Computed values

DFT-PBEsol gives Ge2CN4 in Aea2 a computed band gap of 3.46 eV.

PBEsol0 gives tetragonal tristrontium aluminate in No. 139 (P = 6 GPa) a computed band gap of 4.51 eV. In experiments on Sr3Al2O6 (Pa-3) at ambient pressure, the band gap is 6.3 eV.

HSEsol+SOC gives tetragonal Ta2Pd in No. 129 (sheared by +2.25% between the [001] and [100] axes) a computed band gap of 0.00 eV.

PBEsol0 gives cubic BaCaAuAs in No. 216 a computed band gap of 1.29 eV.

hybrid DFT (HSE06) gives tetragonal CrPb2 in No. 139 (remark: not the ground state; doubtful: it relaxed to a cell whose proportions differ from the given one's by over 8%) a computed band gap of 0.00 eV.

AM05 predicts that wurtzite boron arsenide (P = 8 GPa) has a computed band gap of 1.01 eV. In experiments on BAs (cubic (zinc blende), F-43m) at ambient pressure, the band gap is 1.82 eV (single crystal, 300 K, UV-visible absorption).

HISS predicts that gray arsenic in No. 166 (-3% [11-20] uniaxial strain, lateral dimensions fixed) has a computed band gap of 0.00 eV. Experiment gives unstrained As (amorphous) a band gap of 1.18 eV (300 K).

LAK gives trigonal InAl5As3Sb3 in No. 156 a computed band gap of 0.85 eV.

DD-r2SCANH gives chalcostibite copper antimony disulfide ((001) biaxial strain, ε = -0.8%) a computed band gap of 1.61 eV. Experiment gives CuSbS2 (Pnma) an optical gap of 1.4 eV (taken as an indirect edge, at an unstated temperature, by diffuse reflectance, on a powder).

hybrid DFT (HSE06) predicts that Te in Pm-3m has a computed band gap of 0.00 eV. In the lab, Te (P3121) shows a band gap of 0.33 eV (0 K, direct).

PBEsol0 gives rhombohedral Ge2SeTe in No. 160 a computed band gap of 0.94 eV.

PBE0 gives monoclinic NaLiAu2F8 in No. 12 a computed band gap of 5.02 eV.

hybrid DFT (HSE06) gives trigonal MgZn2O3 in No. 164 a computed band gap of 3.70 eV. Experimentally, MgZn2O3 (alloy, P63mc) has a band gap of 3.99 eV (film, optical transmission).

hybrid DFT (HSE06) predicts that rhombohedral CdGaAsS in No. 160 has a computed band gap of 1.34 eV.

PBEsol0 gives tetragonal AlB2N3 in No. 119 (P = 1.5 GPa) a computed band gap of 5.20 eV.

DFT (LDA) predicts that Cu2CaGeTe4 in I-42m has a computed band gap of 0.55 eV.

CAM-B3LYP predicts that trigonal GePb2Te3 in No. 164 (P = 6 GPa) has a computed band gap of 2.96 eV.

RS-DDH gives Ba2CaWO6 in I4/m a computed band gap of 4.82 eV. Experiment gives it an optical gap of 3.6 eV (at room temperature, from the onset of optical absorption).

PBEsol+SOC gives trigonal MoSi5Sn6 in No. 156 a computed band gap of 0.00 eV.

PBEsol+SOC gives trigonal TiWVC3 in No. 156 ((10-10) biaxial strain, ε = -0.5%) a computed band gap of 0.00 eV.

DFT-PBEsol gives rhombohedral MgRh5 in No. 155 ((0001) biaxial strain, ε = +2.4%) a computed band gap of 0.00 eV.

hybrid DFT (HSE06) gives rhombohedral HgZn3S3Se in No. 160 a computed band gap of 1.76 eV.

hybrid DFT (HSE06) gives monoclinic KHI2 in No. 15 a computed band gap of 4.69 eV.

HISS gives orthorhombic NbAuLi in No. 67 (at the lattice parameters of NbAuAg) a computed band gap of 0.00 eV.